{"formula": "scheelite-type CaMoO4", "sg": "I41/a", "xc": "optB86b-vdW", "isotropic shear modulus [GPa]": 38.8, "isotropic Young's modulus [GPa]": 101, "isotropic Poisson's ratio": 0.297, "elastic constant C11 [GPa]": 147, "elastic constant C12 [GPa]": 64.1, "elastic constant C13 [GPa]": 49.1, "experiment": "shear modulus 39.9 GPa (powellite, single crystal, 298 K, isotropic average), Young's modulus 103 GPa, Poisson's ratio 0.286 (tetragonal, single crystal, 298 K, Hill average of single-crystal constants, adiabatic, ultrasonic pulse), C11 144.7 GPa (tetragonal, single crystal, 298 K), C12 66.4 GPa (single crystal), C13 44.6 GPa (single crystal)"}
{"formula": "Cs2CO3", "sg": "P21/c", "case": "on the r2SCAN structure", "xc": "diffusion Monte Carlo", "cohesive energy [eV per atom]": 4.84}
{"formula": "MgBr2", "sg": "P-3m1", "xc": "rev-vdW-DF2", "volume [Å³ per atom]": 26.7}
{"formula": "kagome Fe3Sn2", "sg": "R-3m", "xc": "vdW-DF3-opt2", "longitudinal speed of sound [km/s]": 4.77, "transverse speed of sound [km/s]": 2.67, "Debye temperature [K]": 351}
{"formula": "ErPdSb", "sg": "F-43m", "xc": "LDA", "bulk modulus [GPa]": 112}
{"formula": "BaSm2Ti4O12", "sg": "No. 6", "xc": "RPBE", "lattice constant a [Å]": 12.429, "lattice constant b [Å]": 7.708, "lattice constant c [Å]": 23.349, "cell angle β [degrees]": 91.10}
{"formula": "Ag3CuS2", "sg": "I41/amd", "case": "on the r2SCAN structure", "xc": "r2SCANh", "calculated least direct gap [eV]": 1.01, "experiment": "band gap 1.05 eV (tetragonal, 298 K, direct, approximate value)"}
{"formula": "α-Al2O3", "xc": "revPBE", "volume [Å³ per atom]": 8.9, "experiment": "volume 8.50 Å³/atom (diffraction)"}
{"formula": "xenotime YPO4", "sg": "I41/amd", "xc": "optB86b-vdW", "lattice constant a [Å]": 6.907, "lattice constant c [Å]": 6.042, "experiment": "a = 6.882, c = 6.018 Å (diffraction)"}
{"formula": "nine-layer rhombohedral BaRuO3", "xc": "RPBE", "net moment [μB per atom]": 0.00, "experiment": "BaRuO3 (3C cubic perovskite, Pm-3m): saturation moment per atom 0.16 μB"}
{"formula": "CsCl-type ScAu", "xc": "MACE-MPA-0 (a learned potential that was trained on PBE), at its own relaxed structure and not DFT's", "volume [Å³ per atom]": 19.8, "experiment": "volume 19.14 Å³/atom (diffraction)"}
{"formula": "PtS", "sg": "No. 131", "xc": "HSEsol", "lattice constant a [Å]": 3.472, "lattice constant c [Å]": 6.033, "experiment": "a = 3.47, c = 6.1 Å (cooperite)"}
{"formula": "Ti2InC", "sg": "P63/mmc", "xc": "rev-vdW-DF2", "remark": "without LO-TO splitting", "top optical phonon [cm⁻¹]": 635}
{"formula": "wittichenite (BiCu3S3)", "xc": "OFR2", "volume [Å³ per atom]": 18.5, "experiment": "volume 19.26 Å³/atom (diffraction)"}
{"formula": "BaCuSeF", "sg": "No. 129", "xc": "HSE06", "calculated least direct gap [eV]": 2.61, "experiment": "band gap 3.0 eV (298 K, bulk sample, undoped)"}
{"formula": "ErPO4", "sg": "No. 141", "xc": "vdW-DF2", "energy of formation [eV per atom]": -3.19, "experiment": "formation enthalpy -1985 kJ/mol, or -3.429 eV/atom (powder, 298 K, oxide-melt drop solution calorimetry)"}